First-principles data

| Crystal | Symmetry | Case | Functional | Remark | Result | lab value |
|---|---|---|---|---|---|---|
| LiF | Fm-3m | - | GGA-PBE | - | mean atomic volume 8 Å³/atom | volume 8.17 Å³/atom (diffraction) |
| Zr₄Se₅S₃ | P1 | - | r2SCAN meta-GGA | - | mean Se–neighbor distance (3 nearest neighbors) 2.708 Å | - |
| magnesium metagermanate ilmenite(112̄0) | - | 9.8 Å thick | DFT-LDA | - | theoretical smallest direct gap 2.698 eV | bulk MgGeO3 (Pbca): optical gap 5.68 eV (polycrystal, 295 K, diffuse reflectance) |
| V₄Co₃Ni₅Sn₄ | P4̄3m | - | SCAN | - | theoretical E_gap 0.0 eV | - |
| VPtSi | - | (110) film, about 8 Å thick (on the ordered crystal's own axes) | RPBE | - | DOS within ~0.2 eV of E_F 0.704 states/eV per atom; DOS spin polarization near E_F 36.52 %; largest on-site spin moment 1.700 μB | - |
| monoclinic lithium metaborate(010) | - | 10.9 Å thick | HSE06@PBE | - | VBM depth below vacuum 7.8 eV | - |
| PtAgCu₃(112̄0) | R3m | 5.5 Å thick | AM05 | doubtful: it includes the strain energy of another functional's geometry | surface energy 1.9 J m-2 | - |
| CdI2 | R3m | sheet, 3 layers | DFT-LDA | - | theoretical smallest direct gap 2.259 eV | CdI2 (P63mc): smallest direct gap 3.8 eV (at an unstated temperature, by optical reflectivity, on a single crystal) |
| MoVS₄ | Pmma | - | PBE+D3(BJ) | doubtful | DOS within ~0.4 eV of E_F 0.466 states/eV per atom | - |
| IrCo₂(100) | Immm | 6.4 Å thick | GGA-PBE | doubtful | work function 4.6 eV | - |
| InAlNSb | P3m1 | - | r²SCAN+rVV10 | - | DOS within ~0.4 eV of E_F 0.198 states/eV per atom | - |
| wolframite nickel tungsten oxide(001) | - | 9.9 Å thick | GGA-PBE | - | average nearest-neighbor distance ⟨d_NN⟩ 1.865 Å; geometric slab thickness excluding atomic radii 9.238 Å; minimum atomic pair distance r_min 1.785 Å | - |